## hexagonal La<sub>2</sub>RhPtP<sub>2</sub> (space group P-6m2)
SevenNet-l3i5 (machine-learned potential) results
volume per atom: 21.1 Å^3/atom

## tetragonal PdCu<sub>4</sub>Au<sub>2</sub> (space group P-4m2)
DFT-PBEsol results
volume per atom: 14.4 Å^3/atom

## orthorhombic SnPb<sub>3</sub>Se<sub>2</sub>Te<sub>2</sub> (space group Fmm2)
DFT-r2SCAN results
volume per atom: 32.5 Å^3/atom

## monoclinic CdHg<sub>2</sub>S<sub>3</sub> (space group Cc)
DFT-r2SCAN results
volume per atom: 25.9 Å^3/atom

## orthorhombic ZrO<sub>2</sub> (space group Pbcn)
DFT-PBEsol results
volume per atom: 12.2 Å^3/atom
observed: ZrO2 (P21/c): volume 11.88 Å³/atom (diffraction)

## wurtzite MgSe (space group P6<sub>3</sub>mc)
DFT-r2SCAN results
volume per atom: 26.2 Å^3/atom

## monoclinic Zn<sub>2</sub>HfSnO<sub>6</sub> (space group P2<sub>1</sub>/c)
DFT-r2SCAN results
volume per atom: 11.1 Å^3/atom

## trigonal VCl<sub>3</sub> (space group P-31m)
rVV10 results
volume per atom: 22.3 Å^3/atom
observed: VCl3 (R-3): volume 22.62 Å³/atom (diffraction)

## tetragonal Sc<sub>5</sub>SiTe<sub>4</sub> (space group I4/m)
PET-OMat-S (machine-learned potential) results
volume per atom: 24.8 Å^3/atom

## Sc4Hf4CoIr3Cu4 (space group P-43m)
DFT-PBEsol results
volume per atom: 16.3 Å^3/atom

## orthorhombic YBiO<sub>2</sub>Se (space group Cmcm)
DFT-r2SCAN results
volume per atom: 18.0 Å^3/atom

## Mg4Cd6SeS3Te6 (space group C2)
DFT-PBEsol results
volume per atom: 30.2 Å^3/atom

## tetragonal SrTe<sub>2</sub> (space group I4/mcm)
DFT-HSE06 results
volume per atom: 34.9 Å^3/atom

## BeSiP2 (space group I-42d)
DFT-PBEsol results
volume per atom: 16.6 Å^3/atom

## trigonal Zr<sub>3</sub>VIn<sub>2</sub>C<sub>2</sub> (space group P3m1)
MACE-MPA-0 (machine-learned potential) results
volume per atom: 17.2 Å^3/atom

## tetragonal Y<sub>5</sub>PtZn<sub>4</sub> (space group P4/mmm)
DFT-r2SCAN results
volume per atom: 22.3 Å^3/atom

## Hf4RhCu (space group P4/mmm)
PET-OMAD-S (machine-learned potential) results
volume per atom: 18.2 Å^3/atom

## monoclinic Cu<sub>2</sub>CdSiSe<sub>3</sub>Te (space group Cm)
DFT-r2SCAN results
volume per atom: 23.8 Å^3/atom

## orthorhombic ordered ZnGa<sub>1.5</sub>Al<sub>1.5</sub> (space group Immm)
DFT-r2SCAN results
volume per atom: 16.0 Å^3/atom

## Cs6KNaS4 (space group I-42m)
DFT-HSE06 results
volume per atom: 41.8 Å^3/atom

## monoclinic CsSnFBr<sub>2</sub> (space group P2<sub>1</sub>/m)
DFT-PBEsol results
volume per atom: 30.3 Å^3/atom

## orthorhombic Sr<sub>2</sub>WO<sub>4</sub> (space group Fmmm)
MACE-MPA-0 (machine-learned potential) results
volume per atom: 14.8 Å^3/atom

## TiMnFeAl (space group F-43m)
MACE-MPA-0 (machine-learned potential) results
volume per atom: 12.7 Å^3/atom

## monoclinic Ba<sub>2</sub>HgAsSb (space group P2<sub>1</sub>/m)
MACE-MPA-0+D3(BJ) (machine-learned potential) results
volume per atom: 35.8 Å^3/atom